Simulation summary

Sb₂O₂Te (I4/mmm) by HSE06 → minimum optical phonon frequency ω_min at the Γ point (imaginary modes negative) -118.9 cm^-1
double perovskite Ba₂ScSbO₆, +2.25% (001) biaxial strain by AM05 → theoretical band-gap energy 3.20 eV; vs observed: unstrained Ba2ScSbO6 (Fm-3m): band gap 4.2 eV (powder, diffuse reflectance)
ZrHf₂S₂Se₄ (P3m1) by PET-OMat-S+D3(BJ) (machine-learned potential) → V/N 23.4 Å³/atom
Ti₂TaIn (P4/mmm) by WC (remark: doubtful: it includes the strain energy of another functional's geometry) → formation energy per atom -0.17 eV per atom
Bi₂Te₂O₇ (C2/m), under uniaxial strain of +1% in the [100] direction by PET-MAD-S 1.6+D3(BJ) (machine-learned potential) → energy difference ΔE with respect to the unstrained lattice 0.589 meV per atom, stress along the uniaxial loading direction (positive for tension) 1.165 GPa
MgPd₃Co₂ (P-3m1) by r2SCAN → density of states N(E) averaged over approximately EF ± 0.2 eV 0.634 states/eV per atom, spin polarization P close to the Fermi level -68.14 %, largest on-site spin moment 2.156 Bohr magnetons
MoSiSb (I4mm) by r²SCAN+D3(BJ)+SOC → V/N 16.7 Å³/atom
LaAlTa₂O₈ (P2/m) by RS-DDH → theoretical band-gap energy 4.45 eV
chalcopyrite BeSiN2 (I-42d) by HSE06 → V/N 8.3 Å³/atom; vs observed: BeSiN2 (Pna21): volume 8.36 Å³/atom (diffraction)
LaSc₃S₄ (Pm-3m), +1.5% (001) biaxial strain by PBEsol → V/N 19.9 Å³/atom
CsZnTlF₄ (I4mm), uniaxial [001] strain of +3%, laterally clamped by r2SCAN → energy difference ΔE with respect to the unstrained lattice 1.956 meV per atom, stress along the uniaxial loading direction (positive for tension) 1.073 GPa
Ca₂Cu₄Te₃Se (Cm) by r2SCAN → minimum optical phonon frequency ω_min at the Γ point (imaginary modes negative) 38.01 cm^-1
InGa4AlP6 (P3m1) by PET-MAD-S 1.6 (machine-learned potential) → bulk modulus 77 GPa
W₂MnCr₃ (Amm2) by r2SCAN → theoretical band-gap energy 0.00 eV
NaLiAu2Pb2Te4 (P2), -2% uniaxial strain along [100] by r2SCAN → V/N 31.0 Å³/atom
NbV₂Ga₃ (C2/m) by WC → theoretical band-gap energy 0.00 eV